Calculations on hexachlorobenzene (C6Cl6) with rVV10 yield a Hill shear modulus of 6.59 GPa, a VRH-averaged elastic modulus E of 17.22 GPa and a ν_VRH of 0.306.

With PET-OMat-S+D3(BJ) (machine-learned potential), we obtain for cubic NaBaZnSb (No. 216) (remark: without LO-TO splitting) a highest optical phonon frequency at Γ of 128 cm^-1.

Calculations on monoclinic C5H8NO3PS (No. 14) (at 3 GPa) with HSE06+D3(BJ) yield an atomic volume of 8.9 Å3/atom. As measured, C5H8NO3PS (P21/c) at ambient pressure has a volume of 10.47 Å³/atom (180 K, diffraction).

With PET-OMat-S (machine-learned potential), we obtain for tetragonal Zr3GeO8 (No. 121) (under +1.2% shear between [001] and [110]) an energy difference ΔE with respect to the unstrained lattice of 0.150 meV atom⁻¹ and a stress in shear of 0.330 GPa.